Task: estimate the HISS result for Li4BaAs2 (R-3m).
Answer: computed minimum direct band gap 2.075 eV and hole eff. mass (directional harmonic avg.) 0.409 m_0

Q: What does DFT (r2SCAN) give for the (100) facet of K2CdGeO4 (I-4) (11.8 Å film)?
A: The computed minimum direct band gap is 2.639 eV.

Q: What does hybrid DFT (HSE06) give for an atomically thin sheet of SnGeSe3 (P2_1/c) (2 layers)?
A: The computed minimum direct band gap is 1.667 eV.

Q: What does r2SCAN+rVV10 give for the (101) facet of BaCaPb (P4/nmm) (8.9 Å film) (remark: doubtful: the gap is so narrow that the bands may be crossed or inverted)?
A: The computed minimum direct band gap is 0.278 eV.

Task: estimate the hybrid DFT (HSE06) result for alpha-Li2IrO3 (C2/m).
Answer: computed minimum direct band gap 1.540 eV
When it is measured, the band gap is 0.34 eV (optical conductivity onset).

Task: estimate the DFT (r2SCAN) result for Mg2Cd3S4Se (Imm2).
Answer: computed minimum direct band gap 2.139 eV

Q: What does hybrid DFT (HSE06) give for the (010) facet of anti-PbCl2-type rubidium telluride (8.2 Å film)?
A: The computed minimum direct band gap is 2.013 eV.

Task: estimate the hybrid DFT (HSE06) result for the (100) facet of ScTaCo2Bi2 (Pmn2_1) (8.6 Å film).
Answer: computed minimum direct band gap 0.680 eV

Q: What does hybrid DFT (HSE06) give for a (010)-oriented film of IrAsTe (about 12 Å thick)?
A: The computed minimum direct band gap is 1.186 eV.

Task: estimate the DFT-PBEsol result for CsBrF6 (cesium hexafluorobromate) (R-3m).
Answer: computed minimum direct band gap 3.953 eV

Task: estimate the HLE17 result for the (100) facet of Mg2ZnO3 (Cmc2_1) (9.8 Å film).
Answer: computed minimum direct band gap 3.786 eV

Q: What does HISS give for the (11-20) surface of CuGePS (R3m) (9.3 Å film)?
A: The computed minimum direct band gap is 1.480 eV.

Task: estimate the HISS result for the (11-20) facet of Pb2SnS2Se (P-3m1) (8.4 Å film).
Answer: computed minimum direct band gap 1.936 eV

Q: What does DFT (LDA) give for Cd2SnO4 (Pbam)?
A: The computed minimum direct band gap is 0.471 eV.

Q: What does HSE06+D3(BJ) give for ThOPo (P4/nmm)?
A: The computed minimum direct band gap is 1.160 eV and the hole eff. mass (directional harmonic avg.) is 0.295 m_0.

Q: What does HSE12 give for Cu2HgGeS2Se2 (Fmm2)?
A: The computed minimum direct band gap is 1.178 eV.

Q: What does hybrid DFT (HSE06) give for a (11-20)-oriented film of ordered Mg0.25Zn0.75Te (about 11 Å thick, with S for the outermost Te)?
A: The computed minimum direct band gap is 2.947 eV.

Q: What does r2SCAN+D3(BJ)-ATM give for the (010) facet of MgCd2STe2 (Cm) (8.8 Å film)?
A: The computed minimum direct band gap is 2.404 eV.

Q: What does HISS give for CdHg2Se2Te (Cmc2_1)?
A: The computed minimum direct band gap is 0.757 eV.

Q: What does DFT (r2SCAN) give for the (001) surface of CsYbI3 (Pnma) (16.6 Å film)?
A: The computed minimum direct band gap is 1.222 eV.

Task: estimate the PBEsol+D3(BJ) result for the (010) surface of BaZnO2 (Pna21) (11.0 Å film).
Answer: computed minimum direct band gap 2.367 eV

Q: What does DFT-PBEsol give for the (010) facet of Cu2SiS2Se (Imm2) (16.5 Å film)?
A: The computed minimum direct band gap is 0.406 eV.

Task: estimate the hybrid DFT (HSE06) result for Ti2Pd2GaSb (I-42d).
Answer: computed minimum direct band gap 0.856 eV and hole eff. mass (directional harmonic avg.) 0.871 m_0

Q: What does DFT (r2SCAN) give for the (100) facet of HfS (hafnium monosulfide) (I4_1md) (11.8 Å film)?
A: The computed minimum direct band gap is 0.194 eV.